DFT results

We ran PBEsol on AlGaPAs (space group Pmm2, orthorhombic) (under biaxial strain of +1% in the (001) plane) and found that its lattice constant a is 3.976 Å, its lattice constant b is 3.977 Å, its lattice constant c is 16.49 Å, its density is 3.870 g/cm³, its mean distance to the nearest neighbour is 2.407 Å and its shortest distance from P to its first shell of neighbours is 2.387 Å.
When BaHfTi2O7 (space group Imma) (at 16 GPa) is calculated with r2SCAN, the lattice constant a is 6.739 Å, the lattice constant b is 7.223 Å, the lattice constant c is 10.31 Å, the density is 6.926 g/cm³, the mean distance to the nearest neighbour is 1.973 Å and the shortest distance from Ti to its first shell of neighbours is 1.816 Å.
We ran PBEsol on InAlN2 (space group P3m1) and found that its lattice constant a is 3.315 Å, its lattice constant c is 10.85 Å, its density is 5.463 g/cm³, its mean distance to the nearest neighbour is 1.972 Å, its shortest distance from Al to its first shell of neighbours is 1.872 Å and its longest distance from Al to its first shell of neighbours is 1.988 Å.
We ran LDA on MgZn (space group P-6m2) (+0.75% biaxial strain in the (0001) plane) and found that its lattice constant a is 3.020 Å, its lattice constant c is 4.356 Å, its density is 4.328 g/cm³, its mean distance to the nearest neighbour is 2.790 Å, its shortest distance from Zn to its first shell of neighbours is 2.790 Å and its longest distance from Zn to its first shell of neighbours is 3.020 Å.
When orthorhombic barium titanate (under biaxial strain of +1% in the (010) plane) is calculated with PBEsol, the lattice constant a is 4.002 Å, the lattice constant b is 5.660 Å, the lattice constant c is 5.762 Å, the density is 5.934 g/cm³, the mean distance to the nearest neighbour is 2.074 Å and the shortest distance from O to its first shell of neighbours is 1.858 Å. When BaTiO3 (Amm2) is measured, a = 3.99, b = 5.669, c = 5.682 Å (diffraction, on the paper's own axes). When unstrained BaTiO3 (phase II) is measured, the density is 6.02 g/cm³ (calculated density, as from X-ray cell).
When Sm2Co2Pd (space group Pmc21) is calculated with PBE, the lattice constant a is 3.912 Å, the lattice constant b is 7.026 Å and the lattice constant c is 7.002 Å.
We ran PBE on ordered NiGe0.25Si0.75 (space group R3, rhombohedral) (under biaxial strain of -1% in the (0001) plane) and found that its lattice constant a is 6.369 Å, its lattice constant c is 8.102 Å, its density is 6.854 g/cm³, its mean distance to the nearest neighbour is 2.376 Å, its shortest distance from Ge to its first shell of neighbours is 2.475 Å and its longest distance from Ge to its first shell of neighbours is 2.481 Å.
We ran r2SCAN on Rb12IClBr10 (space group C2/m) (at 1.5 GPa) and found that its lattice constant a is 18.09 Å, its lattice constant b is 8.085 Å, its lattice constant c is 11.42 Å, its density is 4.165 g/cm³, its mean distance to the nearest neighbour is 3.454 Å and its shortest distance from I to its first shell of neighbours is 3.571 Å.
When WInO3 (space group Pm-3m, cubic) is calculated with PBEsol, the lattice constant a is 3.961 Å, the density is 9.260 g/cm³, the mean distance to the nearest neighbour is 2.145 Å, the shortest distance from In to its first shell of neighbours is 2.801 Å and the longest distance from In to its first shell of neighbours is 2.801 Å.
When Hf3V2S2Se8 (space group P3m1) is calculated with PBE+D3(BJ), the lattice constant a is 3.573 Å, the lattice constant c is 29.33 Å, the density is 6.828 g/cm³ and the mean distance to the nearest neighbour is 2.567 Å.
We ran PBE on BaGe (space group Cmcm) (-1% uniaxial strain along [100]) and found that its lattice constant a is 5.045 Å, its lattice constant b is 12.29 Å, its lattice constant c is 4.355 Å, its density is 5.165 g/cm³, its mean distance to the nearest neighbour is 3.068 Å and its shortest distance from Ge to its first shell of neighbours is 2.685 Å. As measured, BaGe (Cmcm) has a = 5.057, b = 11.942, c = 4.299 Å (diffraction, on the paper's own axes).
We ran PBE on nitratine (NaNO3) (space group R-3c) (-1.5% biaxial strain in the (11-20) plane) and found that its lattice constant a is 5.118 Å, its lattice constant c is 16.78 Å, its density is 2.197 g/cm³, its mean distance to the nearest neighbour is 1.494 Å, its shortest distance from N to its first shell of neighbours is 1.267 Å and its longest distance from N to its first shell of neighbours is 1.267 Å. Experimentally, unstrained NaNO3 (R-3c) has a = 5.075, c = 17.07 Å (diffraction). Experimentally, unstrained NaNO3 (soda nitre, R-3c) has a density of 2.27 g/cm³ (specific gravity).
We ran PBE+D3(BJ) on Bi4AsTe4I (space group C2/m) and found that its lattice constant a is 20.06 Å, its lattice constant b is 4.334 Å, its lattice constant c is 7.619 Å, its density is 7.808 g/cm³, its mean distance to the nearest neighbour is 3.067 Å and its β of the conventional cell is 96.14 °.
When Mn2SrBaO6 (space group P-6m2, hexagonal) (non-spin-polarized) is calculated with PBEsol, the lattice constant a is 5.515 Å, the lattice constant c is 4.707 Å, the density is 5.770 g/cm³ and the mean distance to the nearest neighbour is 2.048 Å.
When GaInY2O6 (space group R3, rhombohedral) (at a pressure of 4 GPa) is calculated with r2SCAN, the lattice constant a is 5.485 Å, the lattice constant c is 14.44 Å, the density is 6.070 g/cm³, the mean distance to the nearest neighbour is 2.062 Å, the shortest distance from O to its first shell of neighbours is 1.988 Å and the longest distance from O to its first shell of neighbours is 2.369 Å.
We ran PBEsol on NbBiLi2Se6 (space group P4/m, tetragonal) (at a pressure of 2 GPa) and found that its lattice constant a is 6.861 Å, its lattice constant c is 5.206 Å, its density is 5.350 g/cm³, its mean distance to the nearest neighbour is 2.623 Å, its shortest distance from Nb to its first shell of neighbours is 2.522 Å and its longest distance from Nb to its first shell of neighbours is 2.603 Å.